Computed values

According to a Pourbaix diagram (r²SCAN, with tabulated energies of ions and oxides), Zr5Ga3C (P6_3/mcm) (pH: 7) has a driving force to decompose in water at pH 7 and 1.23 V of 7.49 eV per atom, a share of its atoms other than O and H that dissolve or leave as gas at pH 7 and 1.23 V of 11 % and a volume of the solids with oxygen that it turns into at pH 7 and 1.23 V, over its own of 1.6.
According to r²SCANh, a neutral vacancy on the O sublattice in forsterite (dimagnesium silicate) (Pnma) (oxygen chemical potential at its upper limit) has a formation energy of 6.49 eV.
At the PBEsol level, Zn2GeS4 (I-42m) shows a change of the gap with temperature near 300 K at a fixed lattice of -0.691 meV/K, an electronic permittivity in PBEsol of 6.10, a static permittivity in PBEsol of 9.1 and a mean energy of the polar phonons in PBEsol of 36 meV.
According to r2SCAN, MnRhSi (Pnma) has a density of 7.40 g/cm³, an energy above competing phases of -86 meV/atom, a cohesive energy of 5.17 eV/atom and a states at Fermi level of 0.27 per eV per atom.
At the r²SCAN+rVV10 level, a neutral vacancy on the Cd sublattice in Cd2Si2As3P (C2) shows a change of the net moment by a vacancy of 0.00 μB.
At the r²SCAN+rVV10, for its lowest face level, Sr3RhSn3 (C2/m) shows a surface energy of 0.55 J/m² and a work function of 2.31 eV.
According to r2SCAN, the (20-1) surface of Er3CuGa3 (C2/m) has an adsorption energy of whole CH4 in r2SCAN of -0.20 eV.
At the RPBE level, the (100) surface of Pt5Ge2 (C2/c) (remark: on (100), next to Pt) shows a barrier to splitting gaseous CH4 in RPBE of 1.46 eV, a transition-state energy for splitting CH4 in RPBE of 1.46 eV and an energy of CH4's fragments side by side in RPBE of 1.09 eV.
According to r2SCAN, the (10-3) surface of V6SiC3 (P21/m) has a work function of 3.87 eV.
At the r2SCAN level, a neutral vacancy on the Ga sublattice in Ga2AlTe3 (C2/m) (gallium chemical potential at its upper limit) shows a formation energy of 1.75 eV.
At the HSE06 level, BaCaTi2O6 (I4mm) shows a calculated least direct gap of 3.59 eV and a calculated band gap with spin-orbit coupling of 3.59 eV.
At the r2SCAN level, α-zirconium monosilicide shows a shear modulus of 99 GPa and a Young's modulus of 243 GPa.
According to r²SCAN+rVV10, Ca4N2S (Pnma) has a calculated band gap of 2.41 eV.
At the r²SCAN+U level, Nd8NiCr7O24 (P-1) (remark: 4f moments left out) shows a magnetic moment of 0.10 μB/atom.
According to HSE06, Zr3SbN (Cmcm) has a calculated band gap of 0.00 eV.
According to r²SCAN+rVV10, Hf2SiPTe2 (P-4m2) has a volume of 22.2 Å³/atom.
At the r2SCAN level, the (013) facet of Lu3Ir3Ga8 (Immm) shows a surface energy of 1.44 J/m2.
At the r²SCAN+rVV10 level, MgScAlO4 (P2/m) shows a shear modulus of 88 GPa and a Young's modulus of 227 GPa.
According to r2SCAN, Zr6C3O2 (C2/m) has an elongation of the equilibrium shape of 1, a flatness of the equilibrium shape of 1.279, a share of the equilibrium shape on its main form of face of 54 %, a mean surface energy of the equilibrium shape of 1.73 J/m², a formation energy of a 5 nm particle of -1.473 eV per atom and a sphericity of the equilibrium shape of 0.85.
According to r2SCAN, Ra2ErO3Cl (P4/nmm) has a density of 7.83 g/cm³ and an energy above competing phases of -37 meV/atom.
At the r2SCAN level, Bi6MoO12 (R-3) shows a formation energy of -1.48 eV/atom.
At the r²SCAN+rVV10 level, AgCu3Ga4Te8 (P1) shows a density of 5.99 g/cm³, an energy above competing phases of 4 meV/atom and a cohesive energy of 3.29 eV/atom.
At the r2SCAN level, AgCuIn2Sn2S8 (Imm2) shows a formation energy of -0.57 eV/atom.
At the r2SCAN level, a neutral vacancy on the O sublattice in orthorhombic bismuth vanadium tetraoxide (oxygen chemical potential at its upper limit) shows a formation energy of 3.82 eV.
At the r²SCAN+rVV10 level, the (30-1) surface of Mg2Sn2AsP3 (C2) shows an ionization potential of 5.36 eV.
At the r2SCAN level, Sr16Al24O48Se3I (F-43m) shows a volume of 17.8 Å³/atom.
According to r2SCAN, a dilute Cu impurity in HfZr3N4 (R-3m) has a heat of solution of Cu of 0.90 eV, a heat of solution of Cu at saturation of 0.90 eV, a change of volume by one atom of Cu of -0.6 Å³ and an excess of the heat at saturation over that from the element of 0.00 eV.
At the HSE06 level, LuSc2N3 (Immm) shows a volume of 12.0 Å³/atom.
According to HSE06, Ba24Sc23GaO60 (Pm) has a calculated band gap of 4.19 eV.
According to r2SCAN, 6H-SiC (P63mc) has a shear modulus of 203 GPa and a Young's modulus of 469 GPa. Experimentally, SiC (P63mc) has a shear modulus of 183 GPa (α (mainly 6H), ceramic, pressureless sintered with B, residual graphite, density 3.163 g/cm3, ultrasonic wave speeds) and a Young's modulus of 410 GPa (α (mainly 6H), ceramic, 99.3% dense, sintered with 3700 ppm B, minor graphite).
At the r²SCAN+rVV10 level, the (110) surface of chalcopyrite CuGaS2 (I-42d) shows an ionization potential of 5.52 eV.
At the r2SCAN level, LaNi2Al3 (P6/mmm) shows a root-mean-square Fermi velocity of 5.01 10⁵ m/s, a plasma frequency along a of 4.79 eV, a plasma frequency along b of 4.79 eV and a plasma frequency along c of 4.97 eV.